DFT results

GeS, sheet; HSE06@PBE; calculated minimum direct band gap: 2.603 eV
hafnium titanate (HfTiO4) in I-4m2; r2SCAN; calculated minimum direct band gap: 2.878 eV
Hf3ZrO8 in P-4m2, +3% isotropic strain within the (100) plane; PBEsol; calculated minimum direct band gap: 4.254 eV
Ga2AlSb3 in I-4m2; HSE06@PBE; calculated minimum direct band gap: 1.025 eV
GaAlN2 in Pmn2_1; LDA; calculated minimum direct band gap: 3.240 eV
zinc blende indium arsenide, +2% axial strain in the [111] direction; HSEsol; calculated minimum direct band gap: 0.238 eV [experimental value: unstrained InAs (cubic, F-43m): band gap 0.36 eV (300 K)]
HfSnO4 in Cmmm; HSE06@PBE; calculated minimum direct band gap: 4.179 eV
SrCdO2 in P4/mmm, constrained to the CaCdO2 lattice; HSEsol+SOC; calculated minimum direct band gap: 2.282 eV
cubic hafnium oxide; HSE06+SOC; calculated minimum direct band gap: 5.480 eV [experimental value: HfO2 (phase not stated): smallest direct gap 5.9 eV]
GaAl3N4 in P3m1, -0.8% axial strain in the [0001] direction; GW (G0W0 from PBE); calculated minimum direct band gap: 4.920 eV [experimental value: Al0.75Ga0.25N (alloy, wurtzite, P63mc): band gap 5.25 eV (film, 300 K, deep-UV photoluminescence)]
GeCO4 in Cc, constrained to the SnCO4 lattice; PBE; calculated minimum direct band gap: 3.010 eV
Sc2GaAlO6 in P-6m2, -0.75% axial strain in the [1-100] direction; B3LYP; calculated minimum direct band gap: 5.516 eV
BiAlO3 in P63/mmc; PBEsol; calculated minimum direct band gap: 1.472 eV
Na2BiPO6 in R-3; PBEsol; calculated minimum direct band gap: 0.694 eV
Al2TaNbS8 in C2, +3% biaxial strain parallel to (001), zero out-of-plane strain; HSE06@PBE; calculated minimum direct band gap: 2.682 eV
In3GaSe4, sheet, +2% biaxial strain in its plane; PBEsol; calculated minimum direct band gap: 1.362 eV
Ga4AlSb5 in I-4; PBE; calculated minimum direct band gap: 0.381 eV [experimental value: Al0.2Ga0.8Sb (alloy, F-43m): band gap 0.94 eV (300 K, cast ingot, p-type 8.6e17 to 2.8e18 cm-3, optical)]
GeHf2O6 in C222, +2% biaxial strain parallel to (100), zero out-of-plane strain; PBE; calculated minimum direct band gap: 4.255 eV
CaMgNH in I4_1md, -0.75% isotropic strain within the (100) plane; PBE; calculated minimum direct band gap: 1.668 eV
In2GaN3 in I-4m2; HSE06; calculated minimum direct band gap: 1.068 eV
Ga2PAs in P-4m2, +1% biaxial strain parallel to (100), zero out-of-plane strain; PBEsol; calculated minimum direct band gap: 0.847 eV [experimental value: GaP0.5As0.5 (alloy, F-43m): smallest direct gap 2.04 eV (polycrystal, 1e+17 carriers per cm³, 300 K, electroreflectance)]
LuScTa2O8 in P2, -2.25% biaxial strain in the (001) plane, other dimensions held; r²SCANh; calculated minimum direct band gap: 5.672 eV
ScInN2 in C2/m; PBEsol; calculated minimum direct band gap: 1.440 eV
cadmium selenide (CdSe) in P6_3/mmc; HSE06; calculated minimum direct band gap: 1.335 eV [experimental value: CdSe (hexagonal, P63mc): band gap 1.75 eV]
α-PbO2-type titanium dioxide; GW (G0W0 from PBE); calculated minimum direct band gap: 4.212 eV [experimental value: TiO2 (anatase, I41/amd): smallest direct gap 3.5 eV]
Ga3AsP2O12 in C2, -0.8% isotropic strain within the (001) plane; HSE06@PBE; calculated minimum direct band gap: 5.939 eV
antifluorite lithium oxide, +1.6% biaxial strain parallel to (111), zero out-of-plane strain; HSE06@PBE; calculated minimum direct band gap: 6.825 eV
double perovskite Ba2ScNbO6 in Fm-3m, +1.6% biaxial strain parallel to (001), zero out-of-plane strain; HSE06; calculated minimum direct band gap: 4.130 eV
CdAg6Cl8 in I4/mmm, constrained to the MgAg6Cl8 lattice; PBEsol; calculated minimum direct band gap: 0.900 eV
Ta3NbO10 in Pm, +2% biaxial strain in the (001) plane; PBE; calculated minimum direct band gap: 2.857 eV
Ga4SbAs3 in P-43m; r²SCANh; calculated minimum direct band gap: 0.612 eV [experimental value: GaAs0.75Sb0.25 (alloy, F-43m): band gap 1.08 eV (film, 300 K, photoemission)]
lanthanum scandate (LaScO3) in P3m1; GW (G0W0 from PBE); calculated minimum direct band gap: 5.587 eV [experimental value: LaScO3 (Pnma): band gap 6.0 eV (onset of optical conductivity)]